Within DFT-LDA, Cu1 Mg1 O4 V1 (Cmcm) is found to have an average high-frequency dielectric constant of 5.839 and an orientationally averaged refractive index in the long-wavelength limit of 2.416.

Within DFT (r2SCAN), Bi4 Cs1 K1 Mg4 Rb2 (I4mm) (remark: doubtful) is found to have an average high-frequency dielectric constant of 7.948 and an orientationally averaged refractive index in the long-wavelength limit of 2.819.

Within DFT (PBEsol), Cd1 S5 Se1 Zn5 (P3m1) (remark: doubtful) is found to have an average high-frequency dielectric constant of 6.370, an average lattice thermal conductivity at room temperature of 10.33 W/m-K, a 300 K lattice thermal conductivity (LTC) transverse to the c axis of 11.78 W/m-K, a lattice thermal conductivity parallel to c (300 K) of 7.443 W/m-K, a mean phonon thermal conductivity κ$_{ph}$ at room temperature, excluding phonon-isotope scattering of 10.83 W/m-K and an orientationally averaged refractive index in the long-wavelength limit of 2.524.

Br1 Cl4 I1 Rb2 Se1 (I4mm) (+0.75% [100]/[001] shear strain) was studied in DFT (PBEsol), where its average high-frequency dielectric constant equals 4.300 and its orientationally averaged refractive index in the long-wavelength limit equals 2.074.

Within DFT (PBEsol), Li1 O4 Tl1 Zn3 (Cm) (constrained to the TlLiCd$_3$O$_4$ lattice) (remark: doubtful: a control may not isolate what it is meant to, or may not be quite as described) is found to have an average high-frequency dielectric constant of 5.298.

Within DFT (PBEsol), LaCS (C2/m) is found to have an average high-frequency dielectric constant of 7.127 and an orientationally averaged refractive index in the long-wavelength limit of 2.670.

Within DFT (PBEsol), Br5 Hf1 I1 Rb2 (I4mm) (+0.75% [110]/[001] shear strain) is found to have an average high-frequency dielectric constant of 3.668 and an orientationally averaged refractive index in the long-wavelength limit of 1.915.

Cs1 I4 In2 Tl1 (P2/m) (-1% strain applied along the [010] axis) was studied in DFT (r2SCAN), where its average high-frequency dielectric constant equals 4.732 and its orientationally averaged refractive index in the long-wavelength limit equals 2.175.

Within DFT (r2SCAN), BaPbWO6 (P312) (at 6 GPa) is found to have an average high-frequency dielectric constant of 4.638 and an orientationally averaged refractive index in the long-wavelength limit of 2.154.

Within DFT (PBEsol), Cd1 Ge1 Na2 S2 Se2 (C2) is found to have an average high-frequency dielectric constant of 6.320 and an orientationally averaged refractive index in the long-wavelength limit of 2.514.

Within r²SCAN+D3(BJ)-ATM, Bi2 Na1 O6 Ta1 (R3) (biaxially strained by +3% in the (10$\bar{1}$0) plane) is found to have an average high-frequency dielectric constant of 4.842 and an orientationally averaged refractive index in the long-wavelength limit of 2.200.

Within DFT (PBEsol), BaMgO2 (Cmcm) is found to have an average high-frequency dielectric constant of 3.946, an average lattice thermal conductivity at room temperature of 5.448 W/m-K, a mean phonon thermal conductivity κ$_{ph}$ at room temperature, excluding phonon-isotope scattering of 5.499 W/m-K and an orientationally averaged refractive index in the long-wavelength limit of 1.986.

Ag2 Be1 Se4 Ti1 (I$\bar{4}$2m) was studied in DFT (PBEsol) (remark: doubtful), where its average high-frequency dielectric constant equals 10.19 and its orientationally averaged refractive index in the long-wavelength limit equals 3.193.

Ca1 Mg1 O2 (R$\bar{3}$m) (biaxially strained by -2.4% in the (0001) plane) was studied in EV93, where its average high-frequency dielectric constant equals 3.483, its orientationally averaged refractive index in the long-wavelength limit equals 1.866 and its birefringence (n$_e$ − n$_o$) equals 0.018.

Within DFT (r2SCAN), Cl6 Ge2 Pb1 (C2/m) is found to have an average high-frequency dielectric constant of 3.094 and an orientationally averaged refractive index in the long-wavelength limit of 1.759.

In experiments on O1 Sr1 (Fm-3m), the electronic permittivity is 3.46 and the refractive index is 1.871 (at 589 nm). Within DFT (PBEsol), O1 Sr1 (P6$_3$/mmc) is found to have an average high-frequency dielectric constant of 3.988, an orientationally averaged refractive index in the long-wavelength limit of 1.997 and a birefringence (n$_e$ − n$_o$) of 0.051.